orthorhombic AsLa4P3Zn4 (Imm2) by DFT (PBEsol) -> electronic DOS in a window of about ±0.4 eV centered on the Fermi energy 0.376 states/eV per atom, Voigt–Reuss–Hill shear modulus 56.32 GPa, Young's modulus (Voigt–Reuss–Hill average) 139.3 GPa, highest Γ-point phonon frequency of the simulation cell 347.6 cm-1, LaZnAs–LaZnP mixing energy (P63/mmc endmembers as reference) 3.536 meV/atom, Poisson's ratio (Hill) 0.237
tetragonal CuTi4Zn (P4/mmm) by DFT (PBEsol) -> basal-plane ρλ 13.62 10⁻¹⁶ Ω m², c-axis resistivity scaling figure of merit (ρ0λ) 26.76 10⁻¹⁶ Ω m², Poisson's ratio (Hill) 0.331, aggregate compressional wave velocity VP 5.785 km s⁻¹, vt (polycrystal) 2.907 km s⁻¹, ΘD (elastic) 391.4 K
monoclinic Ag4CaS4Sr (C2/m), at the lattice parameters of BaCaAg4S4 by PET-OMAD-S+D3(BJ) (machine-learned potential) (remark: without LO-TO splitting) -> highest phonon wavenumber at q = 0 (without LO–TO splitting) 270 cm-1
trigonal Al3Ga2InSb6 (P3m1), under 3 GPa pressure by DFT (r2SCAN) (remark: without LO-TO splitting) -> highest phonon wavenumber at q = 0 (without LO–TO splitting) 346 cm-1
cubic CuV (Pm-3m) by DFT (LDA) -> electronic DOS in a window of about ±0.2 eV centered on the Fermi energy 1.016 states/eV per atom, average Fermi velocity 2.318 10⁵ m/s
orthorhombic TiW3 (Pmm2) by SevenNet-0 (machine-learned potential) -> formation enthalpy -0.23 eV per atom
tetragonal Be2SSe (I-42d), under 5 GPa pressure by DFT (r2SCAN) -> computed bandgap energy 3.17 eV
orthorhombic CHfSiV (Pmn2_1) by DFT (PBEsol) -> average volume per atom 13.3 A^3/atom
rhombohedral BaO3Sb (R-3) by HISS -> harmonic mean of the directional hole effective masses 0.578 m_0
trigonal Pb3SeTe2 (P-3m1) by DFT (r2SCAN) -> formation enthalpy -0.56 eV per atom
MgZnS2 (Pmn21) by hybrid DFT (HSE06) -> computed direct band gap 3.775 eV
monoclinic GaInN4SnZn (Pm) by SCAN+rVV10 -> average volume per atom 13.4 A^3/atom
kesterite Cu2ZnGeS4 (I-4), +2% biaxial strain in the (100) plane by hybrid DFT (HSE06) -> computed bandgap energy 1.93 eV; vs measured: unstrained Cu2ZnGeS4 (I-4): band gap 2.25 eV (single crystal, spectroscopic ellipsometry at room temperature)
L12 Pt3Ti (Pm-3m), -1% uniaxial deformation along [111] by PBEsol+DMFT -> largest persistent d-electron local moment in the paramagnet 0.102 μB, highest instantaneous on-site magnetic moment of the d electrons 1.554 μB, quasi-particle mass in units of the bare band mass 1.075
cubic Ge2MgSr3 (Pn-3m) by DFT (PBEsol) (remark: doubtful: the cell and its end members may not have kept one structure) -> Mg2Ge–Sr2Ge mixing energy (Fm-3m endmembers as reference) 83.41 meV/atom
gamma-BrH4N (P4/nmm), -0.75% uniaxial deformation along [100] by PBEsol+D3 -> average volume per atom 9.8 A^3/atom; vs measured: unstrained BrH4N (P4/nmm): volume 11.70 Å³/atom (diffraction)
cubic Ag3O4Sb (P-43n) by DFT (PBEsol) -> average volume per atom 14.9 A^3/atom
cubic CdLaMgSc (F-43m), -1% uniaxial deformation along [100] by DFT (r2SCAN) -> lowest zone-centre optic mode frequency (negative when imaginary) 96.42 cm-1
monoclinic HfO7Si2Sn (C2) by DFT (PBEsol) -> K0 123 GPa
hexagonal CuGaMn (P6_3/mmc), (11-20)-plane biaxial strain: +1.6% by HSEsol -> computed bandgap energy 0.00 eV
rhombohedral Hg4Mg3S5Se2 (R3m) by DFT (r2SCAN) (remark: without LO-TO splitting) -> highest phonon wavenumber at q = 0 (without LO–TO splitting) 374 cm-1
IrO2 (P42/mnm), -1% uniaxial strain along [100] by SevenNet-0 (machine-learned potential) -> average volume per atom 11.0 A^3/atom; vs measured: unstrained IrO2 (P42/mnm): volume 10.68 Å³/atom (diffraction)
ZnPdNiIn (F-43m) by HSEsol -> average volume per atom 14.3 A^3/atom
rhombohedral BaCuRh2 (R-3m) by DFT (r2SCAN) -> formation enthalpy -0.13 eV per atom
tetragonal CuNi2Ti (I-4m2) by DFT (PBEsol) -> electronic DOS in a window of about ±0.2 eV centered on the Fermi energy 0.363 states/eV per atom, average Fermi velocity 4.220 10⁵ m/s, Voigt–Reuss–Hill shear modulus 85.89 GPa, Young's modulus (Voigt–Reuss–Hill average) 225.0 GPa, single-crystal elastic constant C11 268.9 GPa, single-crystal elastic constant C12 183.9 GPa
hexagonal Al6IrSi2 (P-62m) by MACE-MPA-0 (machine-learned potential) -> lowest zone-centre optic mode frequency (negative when imaginary) 81.59 cm-1
trigonal MoPtS3Te (P3m1) by r²SCAN+rVV10 -> density ρ 6.905 g/cm³, average distance from each atom to its closest neighbor 2.454 Å, lattice constant a 3.461 Å, cell parameter along the c axis 11.93 Å, average of the 3 shortest interatomic distances from the Mo site 2.419 Å
monoclinic Mo3Ru (P2/m) by PET-OMat-S (machine-learned potential) -> formation enthalpy 0.12 eV per atom
orthorhombic La2PtSi3 (Imm2) by DFT (r2SCAN) -> lowest zone-centre optic mode frequency (negative when imaginary) 81.12 cm-1
tetragonal CuFTeZn (P4/nmm) by SCAN+rVV10 -> electronic DOS in a window of about ±0.2 eV centered on the Fermi energy 0.286 states/eV per atom
tetragonal PbTa2 (I4/mmm) by optB88-vdW (remark: without LO-TO splitting) -> highest phonon wavenumber at q = 0 (without LO–TO splitting) 154 cm-1
tetragonal Al4CuGa2La (P4/mmm) by r²SCAN+SOC -> electronic DOS in a window of about ±0.2 eV centered on the Fermi energy 0.228 states/eV per atom